First-principles data

Q: What does r²SCAN give for ordered Mg0.25Cd0.75S (P-43m)?
A: The r2SCAN electron-phonon coupling constant λ at a doping of 0.1 holes per atom is 0.23, the logarithmic average phonon frequency ω_log at 0.1 holes per atom in r2SCAN is 9.3 meV, the anisotropic Tc at a doping of 0.1 holes per atom (r2SCAN) is 0.0 K and the r2SCAN superconducting transition temperature at a doping of 0.1 holes per atom is 0.0 K.

Task: estimate the linear response in r2SCAN result for B2 YCd (Pm-3m).
Answer: electron-phonon coupling strength 0.36

Task: estimate the r²SCAN result for the (40-1) surface plane of Rb2InGe4As7 (Cm).
Answer: surface energy per unit area 0.34 J/m^2

Task: estimate the r²SCAN result for La2Rh2Sn (C2/c).
Answer: atomic volume 23.5 Å³ per atom

Task: estimate the r2SCAN+rVV10 result for MgAgBi (F-43m).
Answer: mass per unit volume 7.73 g/cc, ΔE vs. competing phases 43 meV/atom, cohesive energy (E_coh) 2.64 eV atom⁻¹ and density of states at the Fermi energy 0.17 per eV per atom

Task: estimate the r²SCAN result for the (100) surface plane of NbSiO4 (I41/amd).
Answer: ionization potential (IP) 4.29 eV

Task: estimate the r²SCAN result for the (110) surface plane of CaAg2Ga (Pnma).
Answer: surface energy per unit area 0.87 J/m^2

Task: estimate the r²SCAN result for K3Cd2SbO6 (C2/m).
Answer: calculated lowest direct bandgap 2.53 eV

Task: estimate the r²SCAN result for the (211) surface of Ti4V3Mn5 (Amm2).
Answer: surface energy per unit area 2.40 J/m^2

Task: estimate the HSE result for TmBi2O4Cl (P4/mmm) (remark: 4f levels left out).
Answer: calculated lowest direct bandgap 2.67 eV

Task: estimate the r²SCAN result for Pb3ZrTi2O9 (Pmm2).
Answer: bulk modulus B 91 GPa

Task: estimate the r²SCAN result for Cu2CdGeTe2S2 (Pmn21).
Answer: atomic volume 23.9 Å³ per atom

Task: estimate the r²SCAN result for ZnInPSe (R3m).
Answer: magnetic moment per atom 0.00 Bohr magnetons per atom

Task: estimate the r2SCAN with independent particles and r2SCANh's gap, at long wavelengths result for Ba5Nb4O15 (P-3m1) (gap: own, wavelength: 589, thickness: 500).
Answer: independent-particle refractive index in the long-wavelength limit 2.14 and zero-frequency birefringence at the independent-particle level 0.100

Q: What does r²SCAN give for Gd3As2Te (P-3m1)?
A: The bulk modulus B is 72 GPa.

Task: estimate the r²SCAN result for defect chalcopyrite CdGa2S4 (I-4) (temperature: 300).
Answer: c-axis κ_lat at room temperature from first-principles Boltzmann transport (r²SCAN) 7.61 W m-1 K-1

Q: What does Boltzmann equation in PET-MAD, on a structure that the potential relaxed and DFT didn't give for CaSe (F-43m) (temperature: 300)?
A: The mean phonon thermal conductivity κph at room temperature from the Peierls-Boltzmann equation with a learned interatomic potential is 8.80 W m-1 K-1, the BTE-calculated κ_latt in the direction of easiest heat flow at room temperature (ML interatomic potential) is 8.80 W m-1 K-1, the lowest directional lattice thermal conductivity at room temperature from the Boltzmann transport equation with a machine-learning interatomic potential is 8.80 W m-1 K-1, the ratio of κL along the most conductive direction to that along the least conductive at room temperature (Boltzmann transport, ML interatomic potential) is 1.00, the directionally averaged lattice thermal conductivity κL of the isotopically pure crystal at room temperature from the phonon BTE with an ML potential is 9.14 W m-1 K-1 and the avg. phonon linewidth/frequency (300 K, BTE, ML potential) is 1.39 %.

Q: What does r²SCAN give for the (100) surface plane of Sc2BiTe (Pbcm)?
A: The E_vac − EF is 3.44 eV.

Task: estimate the r²SCAN result for Ba2GaSn3 (P3m1).
Answer: magnetic moment per atom 0.00 Bohr magnetons per atom

Task: estimate the r2SCAN+rVV10 result for BiIn4Te3 (Pm-3m).
Answer: atomic volume 29.7 Å³ per atom

Q: What does r²SCAN give for the (211) surface plane of CsPd4Sb12 (Im-3)?
A: The surface energy per unit area is 0.50 J/m^2.

Q: What does r²SCAN give for the (103) surface of MgGa2SiAs4 (I-42m)?
A: The surface energy per unit area is 0.80 J/m^2.

Q: What does phonons alone in r2SCAN, at 300 K give for Heusler Ni2TaAl?
A: The electron λ_mfp (300 K, r2SCAN) is 2.2 nm.

Task: estimate the GGA-PBEsol result for Ruddlesden–Popper Sr3Ti2O7 (I4/mmm).
Answer: calculated lowest direct bandgap 2.18 eV

Q: What does r²SCAN give for LaPtAg (Cmcm)?
A: The mass per unit volume is 10.44 g/cc, the ΔE vs. competing phases is 42 meV/atom, the cohesive energy (E_coh) is 4.97 eV atom⁻¹ and the density of states at the Fermi energy is 0.51 per eV per atom.

Q: What does r2SCAN+rVV10 give for AuInTe2 (I-42m)?
A: The calculated lowest direct bandgap is 1.47 eV and the calculated electronic band gap Eg with SOC included is 1.33 eV.

Task: estimate the GGA-PBEsol result for Sm2Ti2O7 (Fd-3m).
Answer: bulk modulus B 199 GPa
As measured, Sm2Ti2O7 (Fd-3m) has a bulk modulus of 185.4 GPa (pyrochlore, single crystal, single-crystal high-pressure XRD).

Q: What does PBE0 give for CaAs2O6 (P-31m)?
A: The calculated lowest direct bandgap is 6.91 eV, the calculated electronic band gap Eg with SOC included is 6.60 eV, the mass per unit volume is 4.60 g/cc and the ΔE vs. competing phases is -69 meV/atom.

Q: What does r²SCAN give for Hf4ZrC4 (P-1)?
A: The magnetic moment per atom is 0.00 Bohr magnetons per atom.

Q: What does r²SCAN give for KPbBP2O8 (Cc)?
A: The bulk modulus B is 62 GPa.

Task: estimate the r²SCAN result for α-Ga4GeO8.
Answer: a-axis lattice thermal conductivity at room temperature (r2SCAN, phonon BTE) 9.35 W m-1 K-1, BTE-calculated b-direction phonon thermal conductivity κph at room temperature in r2SCAN 22.59 W m-1 K-1, c-axis κ_lat at room temperature from first-principles Boltzmann transport (r²SCAN) 12.29 W m-1 K-1, Λ at κ_cum/κL = 0.5 (r2SCAN phonon BTE, 300 K) 56.4 nm, average LTC at room temperature excluding isotope scattering, from r2SCAN Boltzmann transport calculations 15.22 W m-1 K-1 and τ_4ph⁻¹/τ_tot⁻¹ for heat-carrying modes (r2SCAN-BTE, T = 300 K) 4.2 %

Task: estimate the B3LYP result for CuHg2AlS4 (I-4).
Answer: calculated lowest direct bandgap 1.49 eV, calculated electronic band gap Eg with SOC included 1.47 eV, mass per unit volume 5.58 g/cc and ΔE vs. competing phases 25 meV/atom